First-principles data

DD-r2SCANH predicts that MgLa2TiO6 (space group R-3) has a computed smallest valence-to-conduction band gap at the same k-point of 5.685 eV.
r2SCAN0 predicts that Cs2Li4Br5Cl (space group I-42m) (at 1.5 GPa) has a computed smallest valence-to-conduction band gap at the same k-point of 7.206 eV.
TASK predicts that ordered In0.4Al0.6N (space group R-3m) has a computed smallest valence-to-conduction band gap at the same k-point of 3.511 eV.
LDA+SOC predicts that AlB2P2As (space group Imm2) (+1% biaxial strain in the (100) plane, other dimensions held) (remark: doubtful: the gap is so narrow that the bands may be crossed or inverted) has a computed smallest valence-to-conduction band gap at the same k-point of 0.219 eV.
r2SCAN+SOC predicts that Li2AgF3 (space group Immm) has a computed smallest valence-to-conduction band gap at the same k-point of 2.995 eV.
SCAN gives RbCaCl3 (space group Pm-3m) a computed smallest valence-to-conduction band gap at the same k-point of 5.987 eV.
HSE06 hybrid DFT predicts that CuGaCl4 (space group I-4) has a computed smallest valence-to-conduction band gap at the same k-point of 3.943 eV.
revTPSS gives ceria (CeO2) (space group Fm-3m) (-1.5% biaxial strain in the (110) plane) a computed smallest valence-to-conduction band gap at the same k-point of 2.103 eV. Experiment gives unstrained CeO2 (fluorite, Fm-3m) a smallest direct gap of 3.37 eV (powder, diffuse reflectance).
B1WC predicts that ordered Hg0.6Zn0.4S0.2Te0.8 (space group Cm) has a computed smallest valence-to-conduction band gap at the same k-point of 0.588 eV.
r2SCAN+D3(BJ) predicts that cesium hydrosulfide (space group I4/m) has a computed smallest valence-to-conduction band gap at the same k-point of 3.870 eV.
HSE06 hybrid DFT gives ordered K0.5Li0.5CuBr2 (space group I222) (-0.5% uniaxial strain along [010]) a computed smallest valence-to-conduction band gap at the same k-point of 4.314 eV.
TPSSh gives MgAg2TiSe4 (space group I-4) a computed smallest valence-to-conduction band gap at the same k-point of 2.149 eV.
HSEsol predicts that Rb4CdP2 (space group R-3m) has a computed smallest valence-to-conduction band gap at the same k-point of 1.443 eV and a hole effective mass (harmonic mean over directions) of 1.881 m_e.
HSE12s+SOC predicts that ZrSi3Ge4 (space group R3m) has a computed smallest valence-to-conduction band gap at the same k-point of 0.928 eV.
GW (G0W0 from r2SCAN) gives MgZn2WN4 (space group I-42m) a computed smallest valence-to-conduction band gap at the same k-point of 3.654 eV.
r2SCAN+D3(BJ)-ATM+SOC predicts that YVS4 (space group P-1) (at 3 GPa) has a computed smallest valence-to-conduction band gap at the same k-point of 1.529 eV.